* niobium oxide arsenate in #129: r²SCAN (remark: doubtful) orientationally averaged effective hole mass (harmonic average) 2.457 m0
* CaSrTi2O6 in Amm2: rigid-ion Morse (force field) (remark: doubtful) average volume per atom 11.7 Å3/atom
* Cu2SSe in #166: LDA (remark: doubtful: it includes the strain energy of another functional's geometry) E_f -0.10 eV atom⁻¹
* AuInSeTe in R3m: SevenNet-0 (machine-learned potential) E_f -0.28 eV atom⁻¹
* LiLaZn4Ge4 in #99, +3% uniaxial strain along [110]: PBEsol average volume per atom 19.0 Å3/atom
* HfZr3O8 in #111: RPBE average electronic part of the relative permittivity 5.403, long-wavelength refractive index n∞ averaged over polarisation directions 2.324, Δn (ne − no) -0.118
* HfVW2Si4 in #25: PBE E_f -0.18 eV atom⁻¹
* Cd2TeSe in P-4m2, -3.6% biaxial strain in the (110) plane: r²SCAN orientationally averaged effective hole mass (harmonic average) 0.208 m0, strain energy Es 11.51 meV atom⁻¹, average in-plane normal stress (+ tensile, − compressive) -1.649 GPa
* orthorhombic ZnSiN2 in Pna21: PBE average volume per atom 10.6 Å3/atom
* WMoN2 in #25, +3% biaxial strain in the (010) plane: PBE a-axis lattice constant 2.957 Å, unit cell dimension b 2.827 Å, lattice constant c 5.129 Å, ρ_calc 11.92 g/cc, nearest-neighbor distance averaged over all atoms 2.196 Å, shortest N–neighbor distance in the first coordination shell 2.177 Å
* copper indium oxide in #160: LDA average volume per atom 13.1 Å3/atom; vs experiment: CuInO2 (R-3m): volume 13.60 Å³/atom (diffraction)
* Ti3Nb2N5 in R-3m: PET-MAD-S 1.6 (machine-learned potential) modulus of rigidity (Hill average) 126.7 GPa, E_VRH 326.1 GPa, elastic tensor component C11 411.4 GPa, elastic tensor component C12 146.5 GPa, elastic tensor component C13 202.8 GPa, elastic tensor component C33 368.3 GPa
* CuPt-ordered GaAlAs2, +3% uniaxial strain along [1-100]: SCAN theoretical electronic band gap 0.87 eV
* InAlO3 in #8, +0.8% biaxial strain in the (010) plane: PBEsol maximum first-shell bond length around aluminum 2.038 Å, perpendicular strain ε⊥ along the (010) normal -0.393 %
* W3MoO12 in #25, -3% uniaxial strain along [010]: PBEsol uniaxial tensile stress (negative in compression) -6.586 GPa
* CoPdSi2 in #4, +1.6% biaxial strain in the (001) plane: PET-OMat-S (machine-learned potential) strain energy Es 3.484 meV atom⁻¹, average in-plane normal stress (+ tensile, − compressive) 2.788 GPa
* FeCoO2 in #166: r²SCAN DOS within ~0.4 eV of EF 0.685 states/eV per atom, spin polarization near the Fermi level -98.50 %, largest atomic spin magnetic moment 3.814 Bohr magnetons
* IrCuAl in #156: PBE total density of states (TDOS) at EF 0.404 states/eV per atom, average band velocity magnitude at EF 5.655 10⁵ m/s
* Sc2BiAlO6 in R3: MACE-MPA-0 (machine-learned potential) modulus of rigidity (Hill average) 60.90 GPa, E_VRH 161.5 GPa, elastic tensor component C11 259.6 GPa, elastic tensor component C12 131.8 GPa, elastic tensor component C13 101.6 GPa, elastic tensor component C33 217.4 GPa
* Pb2SSe in #166, +1.5% biaxial strain in the (0001) plane: PET-MAD-S 1.6 (machine-learned potential) strain energy Es 2.611 meV atom⁻¹, average in-plane normal stress (+ tensile, − compressive) 0.960 GPa
* CoCu in #156, +0.75% biaxial strain in the (0001) plane: r²SCAN DOS within ~0.2 eV of EF 0.543 states/eV per atom, spin polarization near the Fermi level -49.94 %, largest atomic spin magnetic moment 1.921 Bohr magnetons
* ScBi2FeO6 in #146: revPBE total magnetic moment per atom 0.50 Bohr magnetons per atom
* AuBiF4 in Cmmm: PBEsol (remark: doubtful) orientationally averaged effective hole mass (harmonic average) 2.499 m0
* aluminum selenide in #146: PBE0@PBE theoretical electronic band gap 2.69 eV; vs experiment: Al2Se3 (wurtzite, P63mc): band gap 3.1 eV (298 K)
* ZrMoS4 in #10: LDA total magnetic moment per atom 0.00 Bohr magnetons per atom
* molybdenum in #229, at 3 GPa: MEAM (force field) average volume per atom 15.4 Å3/atom; vs experiment: Mo (Im-3m) at ambient pressure: volume 15.58 Å³/atom (diffraction)
* rock-salt KCl in Fm-3m: PBEsol static dielectric constant κ 5.2; vs experiment: static permittivity 4.7 (sylvite)
* η-Fe5Si3, +1% biaxial strain in the (0001) plane: RPBE DOS within ~0.4 eV of EF 0.826 states/eV per atom, spin polarization near the Fermi level -55.29 %, largest atomic spin magnetic moment 1.935 Bohr magnetons; vs experiment: unstrained Fe5Si3 (D8_8 (Mn5Si3 type), P63/mcm): ordered moment 1.05 μB (for Fe, 0 K, 4d site)
* Li2Co2Ta2O9 in #165: PBE+U largest atomic spin magnetic moment 0.000 Bohr magnetons
* ZrO2 in Pca21, -0.8% uniaxial strain along [001]: rigid-ion Morse (force field) strain energy Es 0.991 meV atom⁻¹, uniaxial tensile stress (negative in compression) -3.466 GPa
* InBP2 in P-6m2, on the lattice of GaBP2: rVV10 DOS within ~0.2 eV of EF 0.098 states/eV per atom
* CaMgTa2N4 in #119, -2.25% biaxial strain in the (001) plane: PBE perpendicular strain ε⊥ along the (001) normal 0.980 %